Simulation summary

At the r²SCAN level, In4AlAsSb4 (space group R3m) (remark: without LO-TO splitting) shows a highest zone-center phonon of 306 cm⁻¹.

According to rVV10, tetragonal Cu2VS4 (copper vanadium sulfide) (space group P-42m, no. 111) (+2.4% (001) biaxial strain) (remark: without LO-TO splitting) has a highest zone-center phonon of 435 cm⁻¹.

According to GGA-PBEsol, orthorhombic Sr2HfO4 (strontium hafnium oxide) (space group Pbam, no. 55) (-1.5% (001) biaxial strain) (remark: without LO-TO splitting) has a highest zone-center phonon of 645 cm⁻¹.

According to MACE-MPA-0 (machine-learned potential), tetragonal RbKCdO2 (rubidium potassium cadmium oxide) (space group I4mm, no. 107) (remark: without LO-TO splitting) has a highest zone-center phonon of 610 cm⁻¹.

At the GGA-PBEsol level, monoclinic Ge5S3Te2 (space group C2/m, no. 12) (remark: without LO-TO splitting) shows a highest zone-center phonon of 206 cm⁻¹.

Experimentally, MgO (rocksalt, Fm-3m) has a highest zone-centre phonon of 396.5 cm⁻¹ (single crystal, 295 K, infrared reflectance). At the GGA-PBEsol level, rhombohedral magnesium oxide (space group R3m, no. 160) (remark: without LO-TO splitting) shows a highest zone-center phonon of 602 cm⁻¹.

At the HSE level, tetragonal Ti-Fe compound Ti4Fe (space group I4/m, no. 87) (at 3 gigapascals) (remark: without LO-TO splitting) shows a highest zone-center phonon of 316 cm⁻¹.

According to r2SCAN+D3(BJ), Tl2Ga2Se3Te (space group R3m) (remark: without LO-TO splitting) has a highest zone-center phonon of 285 cm⁻¹.